DFT results

* Co₃Cu₃Ni₂ [Pmm2]: LDA net magnetic moment μ 0.67 μ_B/atom
* L12 Pt₃Fe: PBE (remark: not the ground state) net magnetic moment μ 1.09 μ_B/atom [measured: Fe0.25Pt0.75 (alloy, Fm-3m): saturation moment per atom 0.94 μB (4.2 K, magnetization)]
* CrCoTe₂ [P-3m1]: PBEsol net magnetic moment μ 1.18 μ_B/atom
* hexagonal FeSe [P63/mmc]: RPBE net magnetic moment μ 1.23 μ_B/atom
* FeNbO₃F₂ [Cmcm]: PBE+U net magnetic moment μ 0.00 μ_B/atom
* L12 AuNi₃: WC net magnetic moment μ 0.41 μ_B/atom [measured: Ni0.75Au0.25 (alloy, Fm-3m): saturation moment per atom 0.32 μB (quenched solid solution, from saturation magnetisation extrapolated to 0 K)]
* CdV2B2O7 [R-3c]: r2SCAN net magnetic moment μ 0.00 μ_B/atom
* Mn4HgPb [P-6m2], +2.4% biaxial strain in the (10-10) plane, other dimensions held: PBEsol net magnetic moment μ 0.03 μ_B/atom
* Cd4Mn2S3Se3 [P3m1], on the lattice of Cd4Zn2S3Se3: PBEsol0 net magnetic moment μ 0.83 μ_B/atom
* CdNiS2 [R3m]: PBE net magnetic moment μ 0.31 μ_B/atom
* BaSrFeBiO₆ [F-43m], at 6 GPa: HSE06 (remark: not the ground state) net magnetic moment μ 0.31 μ_B/atom
* CoFe [R-3m]: PBEsol net magnetic moment μ 2.01 μ_B/atom [measured: CoFe (CuZn type, Pm-3m): saturation moment per atom 2.35 μB (0 K, ordered state)]
* Fe₃Ni [P4/mmm]: PBEsol net magnetic moment μ 2.07 μ_B/atom
* KMnPtF5 [Imma]: PBE+U net magnetic moment μ 0.00 μ_B/atom
* Mn₂IrCu [C2/m]: revPBE net magnetic moment μ 0.00 μ_B/atom
* BiCrO₃ [P4mm]: TPSS (remark: not the ground state) net magnetic moment μ 0.60 μ_B/atom [measured: BiCrO3 (C2/c): saturation moment per atom 0.01 μB (in a saturating field, approximate weak net moment of antiferromagnet, below 120 K)]
* Cr₂Te₃ [R-3], +3.6% axial strain in the [0001] direction: LDA net magnetic moment μ 0.01 μ_B/atom [measured: unstrained Cr2Te3 (P-31c): net moment 0.8 μB/atom (from magnetisation measurements)]
* Eu₂Sr₃Sn₂As₆ [Pbam]: PBE+U net magnetic moment μ 1.07 μ_B/atom
* SnRuSe₄ [Cmmm], same cell size and shape as PbRuSe₄: PBEsol net magnetic moment μ 0.00 μ_B/atom
* LiMnPO₄ [Pnma]: HSE06 (remark: not the ground state) net magnetic moment μ 0.71 μ_B/atom
* MgMnSeTe [Pmm2]: PBE0 net magnetic moment μ 0.00 μ_B/atom
* CdCl2-type CoCl₂ [R-3m]: LDA+U net magnetic moment μ 1.00 μ_B/atom
* Sr₂CrSnO₆ [Fm-3m]: PBEsol net magnetic moment μ 0.20 μ_B/atom
* K₂NiO₂ [I4/mmm]: PBEsol net magnetic moment μ 0.40 μ_B/atom
* Co₄Cu [Cm]: PBEsol net magnetic moment μ 1.25 μ_B/atom
* Mn₃Co₃Pt₂ [P4mm]: r2SCAN (remark: not the ground state) net magnetic moment μ 2.28 μ_B/atom
* Mn₂NiCuSb₂ [R3m], -0.8% axial strain in the [0001] direction: PBE net magnetic moment μ 1.45 μ_B/atom
* MnFeP [P4/nmm]: LDA net magnetic moment μ 0.00 μ_B/atom
* Sr₃CaNi₂O₆ [Cm]: PBE+U net magnetic moment μ 0.00 μ_B/atom
* Sr₂TiRuO₆ [P4/mbm], -2% (001) biaxial strain: PBE net magnetic moment μ 0.11 μ_B/atom
* RbAgCoO₂ [Cccm]: r2SCAN net magnetic moment μ 0.00 μ_B/atom
* thiospinel CuV₂S₄: HSE03 net magnetic moment μ 0.43 μ_B/atom